Simulation summary

compound; symmetry; case; functional; remark; result; measured
CdGeBi2; #115; -; PBEsol; -; electronic density of states near the Fermi level (within about 0.2 eV) 0.521 states/eV per atom; -
AgAuNi2In8; #89; -; PET-OMat-S (machine-learned potential); -; incompressibility 66 GPa; -
ordered Cd0.5Hg0.5Se; #115; -; LDA; -; volume 27.8 Å^3/atom; -
wurtzite magnesium telluride; -; +2.4% biaxial strain in the (11-20) plane; PBE; -; "strain energy 6.572 meV per atom; average in-plane stress (tensile positive) 1.299 GPa"; -
CPb9; I-4; -; SevenNet-l3i5 (machine-learned potential); doubtful: it relaxed to a cell whose proportions differ from the given one's by over 8%; E_form 0.42 eV per atom; -
calcium difluoride (CaF2); #225; -0.5% uniaxial strain along [001]; PBE+D3(BJ); -; theoretical E_g 7.25 eV; unstrained CaF2 (fluorite, Fm-3m): band gap 12.0 eV
1T-PtSe2; P-3m1; -2% biaxial strain in the (0001) plane; vdW-DF-cx; without LO-TO splitting; highest optical phonon frequency at Γ 227 cm^-1; -
copper aluminum telluride (CuAlTe2); #156; +0.5% biaxial strain in the (0001) plane; PET-MAD-S 1.6+D3(BJ) (machine-learned potential); -; lowest ω_opt(Γ) (< 0 if imaginary) 42.61 cm^-1; -
1T-rhodium ditelluride; #164; +2.4% biaxial strain in the (0001) plane, other dimensions held; PBE+rVV10L; -; "electronic density of states near the Fermi level (within about 0.2 eV) 0.589 states/eV per atom; mean Fermi velocity ⟨v_F⟩ 5.750 10⁵ m/s; strain energy 13.25 meV per atom; average in-plane stress (tensile positive) 3.386 GPa"; -
Ga3AlP3As; Cm; +1.5% biaxial strain in the (010) plane; GFN1-xTB (tight binding); -; "strain energy 4.166 meV per atom; average in-plane stress (tensile positive) 1.968 GPa"; -
ordered Sn0.2Si0.8C; #44; -; GFN1-xTB (tight binding); -; lowest ω_opt(Γ) (< 0 if imaginary) 130.0 cm^-1; -
TiTaAlC; #164; P-3m1 order with 17% unlike pairs; RPBE; -; electronic density of states near the Fermi level (within about 0.4 eV) 0.340 states/eV per atom; -
TiN; P63/mmc; -; r2SCAN; -; volume 9.5 Å^3/atom; TiN (Fm-3m): volume 9.51 Å³/atom (diffraction)
cubic scandium mononitride; -; -; PBE+SOC; -; electronic density of states near the Fermi level (within about 0.2 eV) 0.020 states/eV per atom; -
zinc-blende ZnS; F-43m; +2.4% biaxial strain in the (001) plane; PBE; -; m_e* 0.17 m_e; unstrained ZnS (cubic, F-43m): electron mass 0.34 m_e
NiAlF5; #12; +1.6% biaxial strain in the (001) plane, other dimensions held; CHGNet 0.3.0 (machine-learned potential); -; "strain energy 4.221 meV per atom; average in-plane stress (tensile positive) 3.427 GPa"; -